{"formula": "Ga2Te2S", "sg": "Cc", "xc": "r2SCAN+rVV10", "calculated minimum direct energy gap [eV]": 1.77, "calculated E_g^SOC [eV]": 1.60}
{"formula": "SrCuTaS4", "sg": "P21/m", "xc": "DFT-HSE06", "calculated minimum direct energy gap [eV]": 2.99, "calculated E_g^SOC [eV]": 2.92, "calculated smallest same-k valence-to-conduction gap with SOC [eV]": 2.98}
{"formula": "EuCr2(P2O7)2", "sg": "P-1", "xc": "DFT-HSE06", "calculated minimum direct energy gap [eV]": 1.93}
{"formula": "cubic perovskite BaZrS3", "xc": "DFT-HSE06", "calculated minimum direct energy gap [eV]": 1.65, "calculated E_g^SOC [eV]": 1.17, "observed": "BaZrS3 (Pnma): band gap 1.92 eV (single crystal, 295 K, band-to-band photoluminescence); BaZrS3 (orthorhombic perovskite, Pnma): band gap 1.96 eV (single crystal, 80 K, photoluminescence)"}
{"formula": "KV(CO3)2", "sg": "P-1", "xc": "DFT-HSE06", "calculated minimum direct energy gap [eV]": 3.26}
{"formula": "LiSrB3S6", "sg": "Cc", "xc": "DFT-HSE06", "calculated minimum direct energy gap [eV]": 4.01, "calculated E_g^SOC [eV]": 3.92}
{"formula": "LiTl2SbO6", "sg": "R3", "xc": "DFT-HSE06", "calculated minimum direct energy gap [eV]": 1.98, "calculated E_g^SOC [eV]": 1.96, "calculated smallest same-k valence-to-conduction gap with SOC [eV]": 1.96}
{"formula": "ZrSnS3", "sg": "Pnma", "xc": "DFT-HSE06", "calculated minimum direct energy gap [eV]": 1.52, "calculated E_g^SOC [eV]": 1.52, "calculated smallest same-k valence-to-conduction gap with SOC [eV]": 1.52, "observed": "band gap 1.21 eV (powder, optical measurement)"}
{"formula": "C6H10ClNO", "sg": "C2/c", "xc": "DFT-HSE06", "calculated minimum direct energy gap [eV]": 5.64, "calculated E_g^SOC [eV]": 5.50}
{"formula": "RbCuTe", "sg": "P-6m2", "xc": "DFT-HSE06", "calculated minimum direct energy gap [eV]": 1.65, "calculated E_g^SOC [eV]": 1.36, "calculated smallest same-k valence-to-conduction gap with SOC [eV]": 1.49}
{"formula": "RaPuF6", "sg": "R-3m", "xc": "r2SCAN+U", "calculated minimum direct energy gap [eV]": 2.27, "calculated E_g^SOC [eV]": 2.30}
{"formula": "Sr2ZnBiAs", "sg": "Cmc21", "xc": "DFT-HSE06", "calculated minimum direct energy gap [eV]": 0.86, "calculated E_g^SOC [eV]": 0.33, "calculated smallest same-k valence-to-conduction gap with SOC [eV]": 0.62}
{"formula": "CoSnO3", "sg": "R3c", "xc": "DFT-HSE06", "calculated minimum direct energy gap [eV]": 2.40, "calculated E_g^SOC [eV]": 2.28}
{"formula": "Pb4Ti2Ta2O13", "sg": "Imm2", "xc": "DFT-HSE06", "calculated minimum direct energy gap [eV]": 3.20, "calculated E_g^SOC [eV]": 2.44, "calculated smallest same-k valence-to-conduction gap with SOC [eV]": 3.06}
{"formula": "GdCuS2", "sg": "P21/c", "xc": "DFT-HSE06", "calculated minimum direct energy gap [eV]": 2.19}
{"formula": "KNaS2", "sg": "P-62m", "xc": "r2SCAN+rVV10", "calculated minimum direct energy gap [eV]": 1.82}
{"formula": "CaAsO2Br", "sg": "P21/m", "xc": "DFT-r2SCAN", "calculated minimum direct energy gap [eV]": 4.30}
{"formula": "GdMnCl6", "sg": "C2", "xc": "DFT-HSE06", "calculated minimum direct energy gap [eV]": 1.62}
{"formula": "KMnSnCl5", "sg": "C2/c", "xc": "DFT-HSE06", "calculated minimum direct energy gap [eV]": 4.01, "calculated E_g^SOC [eV]": 3.84}
{"formula": "K2PuNb3O12", "sg": "R-3m", "xc": "DFT-r2SCAN", "calculated minimum direct energy gap [eV]": 1.45, "calculated E_g^SOC [eV]": 1.31}
{"formula": "LiTmSiO4", "sg": "Pnma", "xc": "DFT-HSE06", "remark": "4f levels left out", "calculated minimum direct energy gap [eV]": 6.73}
{"formula": "GdCrSO6", "sg": "P-31c", "xc": "DFT-HSE06", "calculated minimum direct energy gap [eV]": 4.61}
{"formula": "C14H14ClNO2S", "sg": "P-1", "xc": "DFT-HSE06", "calculated minimum direct energy gap [eV]": 4.30, "calculated E_g^SOC [eV]": 4.26}
{"formula": "Li2CuNiF6", "sg": "P21/c", "xc": "DFT-HSE06", "calculated minimum direct energy gap [eV]": 4.56}
{"formula": "C9H9N3O6", "sg": "P-1", "xc": "r2SCAN+rVV10", "calculated minimum direct energy gap [eV]": 2.60}
{"formula": "SrMnN2", "sg": "Cmce", "xc": "DFT-HSE06", "calculated minimum direct energy gap [eV]": 1.18}
{"formula": "Na2SrHgF8", "sg": "P2/m", "xc": "DFT-HSE06", "calculated minimum direct energy gap [eV]": 1.08, "calculated E_g^SOC [eV]": 1.03}
{"formula": "U(HPO3)2", "sg": "P-3m1", "xc": "DFT-HSE06", "calculated minimum direct energy gap [eV]": 3.46}
{"formula": "K2CdBr3Cl", "sg": "Immm", "xc": "DFT-HSE06", "calculated minimum direct energy gap [eV]": 4.08, "calculated E_g^SOC [eV]": 3.77}
{"formula": "hexagonal Gd2O3", "sg": "P-3m1", "xc": "DFT-HSE06", "calculated minimum direct energy gap [eV]": 5.85, "observed": "Gd2O3 (C2/m): optical gap 5.1 eV (roughly, at an unstated temperature, by electron energy-loss spectroscopy, on a thinned polycrystal)"}
{"formula": "Tl2AgBiBr6", "sg": "P21/c", "xc": "r2SCAN+rVV10", "calculated minimum direct energy gap [eV]": 2.63, "calculated E_g^SOC [eV]": 1.62}
{"formula": "KAcTe2O8", "sg": "C2/m", "xc": "DFT-r2SCAN", "calculated minimum direct energy gap [eV]": 2.75, "calculated E_g^SOC [eV]": 2.57}